Calculated properties

[r²SCAN] hexagonal BiNiLa (P6₃/mmc, No. 194), in the LaNiSb lattice (remark: without LO-TO splitting): top optical phonon = 220 cm⁻¹
[MACE-MPA-0 (machine-learned potential)] Ag2Sb2SeS5 (Cm) (remark: doubtful: the cell and its end members may not have kept one structure): energy of mixing from AgSbSe3 and AgSbS3 in the Cmcm structure = 2.298 meV/atom
[GGA-PBEsol] HfNbSn (I4/mmm): volume = 20.4 Å³ per atom
[r²SCAN] Li2Al2TeSe3 (C2) (remark: doubtful): hole mass (harmonic mean over directions) = 0.618 m_e
[GGA-PBEsol] rhombohedral Al₄CuIr₂ (R3̄m, No. 166): lowest optical phonon at the zone centre (negative if imaginary) = 70.81 cm⁻¹
[PET-MAD-S 1.6 (machine-learned potential)] tetragonal ordered GaP₀.₂As₀.₈ (I4̄m2, No. 119), (001) in-plane biaxial strain of +0.8%: lowest optical phonon at the zone centre (negative if imaginary) = 63.13 cm⁻¹
[LDA] cubic RuCa₂ (Fm3̄m, No. 225) (remark: without LO-TO splitting): top optical phonon = 199 cm⁻¹
[PET-MAD-S 1.6 (machine-learned potential)] tetragonal RuHfY₄ (P4/mmm, No. 123) (remark: without LO-TO splitting): top optical phonon = 192 cm⁻¹
[GGA-PBEsol] monoclinic PbO₂ (C2/m, No. 12), at a pressure of 12 GPa (remark: without LO-TO splitting): top optical phonon = 569 cm⁻¹ [measured: PbO2 (P42/mnm) at ambient pressure: highest zone-centre phonon 653 cm⁻¹ (Raman)]
[GGA-PBEsol] trigonal MgBe₃S₃Se (P3m1, No. 156): elastic constant C13 = 40.09 GPa, elastic constant C33 = 180.2 GPa, elastic constant C44 = 24.69 GPa, Poisson's ratio (Hill average) = 0.295, longitudinal speed of sound in a polycrystal = 6.788 km/s, transverse speed of sound in a polycrystal = 3.663 km/s
[r²SCAN+rVV10] trigonal Ge₂NiF₆ (P3̄, No. 147): net moment = 0.22 μB per atom
[LDA] orthorhombic SnAgSb₂ (Cmmm, No. 65): energy of formation = 0.11 eV per atom